Calculated properties

tetragonal SrAg2Se2 (I4_1/amd)
functional: r2SCAN
net moment: 0.00 μB per atom

hexagonal LaCoNi4 (P6/mmm)
functional: r2SCAN
net moment: 0.49 μB per atom

monoclinic AgVO2(NO3) (P2_1/m)
functional: r2SCAN+U+rVV10
remark: the magnetic order is undecided
largest atomic moment: 0.74 μB
magnetisation: 0.12 T
lead of parallel spins over the best other order: 0.0 meV per magnetic atom

monoclinic BaZrSnO5 (Cm)
functional: r2SCAN
volume: 15.0 Å³ per atom

YRhSb (Pnma)
functional: r2SCAN
energy of formation: -1.12 eV per atom

In8SbAs7 (F-43m)
functional: G₀W₀@HSE06 with spin-orbit coupling
inversion energy by G0W0 (negative if inverted): 0.16 eV
margin of the class by G0W0: 0.16 eV
lasting inversion energy by G0W0: 0.16 eV

tetragonal magnesium indium telluride (MgIn2Te4) (I-42m)
functional: r2SCAN+rVV10
energy of formation: -0.60 eV per atom

rhombohedral bismuth(III) oxide (Bi2O3) (R3)
functional: r2SCAN
volume: 19.0 Å³ per atom
measured: Bi2O3 (P-421c): volume = 16.88 Å³/atom (diffraction)